Simulation summary

HSE12s run on ScGe2 (Cmcm), +2% biaxial strain in the (001) plane finished: mean atomic volume = 18.8 Å^3/atom
HSE06 run on MnCoSe2 (P-4m2) (remark: doubtful: it includes the strain energy of another functional's geometry) finished: E_form = -0.59 eV atom⁻¹
BEEF-vdW run on MgGa2GeN4 (I-42m) (remark: without LO-TO splitting) finished: highest optical phonon frequency at Γ = 676 cm⁻¹
PET-OMAD-S (machine-learned potential) run on Ge5Si3 (R3m), +1.2% strain applied along the [11-20] axis finished: strain energy per atom = 1.037 meV per atom, tension-positive uniaxial stress = 1.311 GPa
MACE-MPA-0 (machine-learned potential) run on TiN (P63/mmc), started as P63/mmc finished: mean atomic volume = 11.0 Å^3/atom [measured: TiN (Fm-3m): volume = 9.51 Å³/atom (diffraction)]
vdW-DF2 run on Co2PtNiAl2 (P4mm) finished: D(E) averaged from about 0.2 eV below to about 0.2 eV above EF = 0.879 states/eV per atom, degree of spin polarisation around EF = -43.20 %, maximum atom-resolved spin moment = 1.337 μ_B
PET-MAD-S 1.6 (machine-learned potential) run on Ca3Ag2Cu (Cmmm) finished: E_form = -0.19 eV atom⁻¹
SevenNet-l3i5 (machine-learned potential) run on YScCd (I4mm) (remark: without LO-TO splitting) finished: highest optical phonon frequency at Γ = 152 cm⁻¹